{"compound": "La6IrSe5", "space_group": "C2/m", "method": "r2SCAN+rVV10", "formation energy [eV per atom]": -2.03}
{"compound": "Sr2PdZn5", "space_group": "Cmcm", "method": "r2SCAN meta-GGA", "formation energy [eV per atom]": -0.33}
{"compound": "Pd14CuIn", "space_group": "Amm2", "method": "r2SCAN meta-GGA", "formation energy [eV per atom]": -0.12}
{"compound": "Y3Pt2Si3", "space_group": "Cmcm", "method": "r2SCAN meta-GGA", "formation energy [eV per atom]": -1.19}
{"compound": "Sc3MnC3", "space_group": "Cmcm", "method": "r2SCAN meta-GGA", "formation energy [eV per atom]": -0.52}
{"compound": "C12H13N3", "space_group": "P-1", "method": "r2SCAN+rVV10", "formation energy [eV per atom]": -0.01}
{"compound": "AgAu2PS4", "space_group": "I222", "method": "r2SCAN+rVV10", "formation energy [eV per atom]": -0.14}
{"compound": "double perovskite BaPrMn2O6", "method": "r2SCAN+U", "formation energy [eV per atom]": -2.74}
{"compound": "BaPbOS", "space_group": "Pca21", "method": "r2SCAN+rVV10", "formation energy [eV per atom]": -1.79}
{"compound": "Rb2CeYSe4", "space_group": "P2/m", "method": "r2SCAN+rVV10", "formation energy [eV per atom]": -2.02}
{"compound": "Ag3Zn2F7", "space_group": "I4/mmm", "method": "r2SCAN meta-GGA", "formation energy [eV per atom]": -1.85}
{"compound": "Na4Cu2S3", "space_group": "I41/a", "method": "r2SCAN meta-GGA", "formation energy [eV per atom]": -0.96}
{"compound": "Y5Au4Ga", "space_group": "P4/mmm", "method": "r2SCAN meta-GGA", "formation energy [eV per atom]": -0.86}
{"compound": "Zr2Ga", "space_group": "P-62m", "experiment": "Zr2Ga (I4/mcm): formation enthalpy -160 kJ/mol (give or take 0.022, by direct synthesis calorimetry)", "method": "r2SCAN meta-GGA", "formation energy [eV per atom]": -0.50}
{"compound": "PdZrTe2", "space_group": "P3m1", "method": "r2SCAN+rVV10", "formation energy [eV per atom]": -0.88}
{"compound": "Rb3Pb2CuCl9", "space_group": "P-3m1", "method": "r2SCAN+rVV10", "formation energy [eV per atom]": -1.63}
{"compound": "Ca4Mg3Ga", "space_group": "P4/mmm", "method": "r2SCAN meta-GGA", "formation energy [eV per atom]": -0.18}
{"compound": "Ba2PaPuO6", "space_group": "P2_1/c", "method": "r2SCAN meta-GGA", "formation energy [eV per atom]": -3.51}
{"compound": "K2LiRhBr6", "space_group": "P-3m1", "method": "r2SCAN+rVV10", "formation energy [eV per atom]": -1.36}
{"compound": "Ba4ErRu3O12", "space_group": "Cm", "method": "r2SCAN meta-GGA", "formation energy [eV per atom]": -2.41}
{"compound": "Ca3RhGa2", "space_group": "Pnma", "method": "r2SCAN meta-GGA", "formation energy [eV per atom]": -0.54}
{"compound": "Cs2TlWCl6", "space_group": "Fm-3m", "method": "r2SCAN+U+rVV10", "formation energy [eV per atom]": -1.63}
{"compound": "Y2Sc3Sn4", "space_group": "P2_1/c", "method": "r2SCAN meta-GGA", "formation energy [eV per atom]": -0.85}
{"compound": "YAsTe", "space_group": "Pnma", "method": "r2SCAN+rVV10", "formation energy [eV per atom]": -1.39}
{"compound": "Li4PdCrO6", "space_group": "C2", "method": "r2SCAN meta-GGA", "formation energy [eV per atom]": -1.83}
{"compound": "BaAg4Zn2", "space_group": "I4/mmm", "method": "r2SCAN meta-GGA", "formation energy [eV per atom]": -0.11}
{"compound": "CsAlSnF6", "space_group": "Cm", "method": "r2SCAN meta-GGA", "formation energy [eV per atom]": -3.21}
{"compound": "Mg3AuZn2", "space_group": "Cmmm", "method": "r2SCAN meta-GGA", "formation energy [eV per atom]": -0.26}
{"compound": "C7H16NPSi", "space_group": "P21/m", "method": "r2SCAN+rVV10", "formation energy [eV per atom]": -0.13}
{"compound": "AgPdSnSe4", "space_group": "Imma", "method": "r2SCAN meta-GGA", "formation energy [eV per atom]": -0.34}
{"compound": "CoRh3Ga4", "space_group": "P4/mmm", "method": "r2SCAN meta-GGA", "formation energy [eV per atom]": -0.59}
{"compound": "SrPdGe2", "space_group": "Cmcm", "method": "r2SCAN meta-GGA", "formation energy [eV per atom]": -0.67}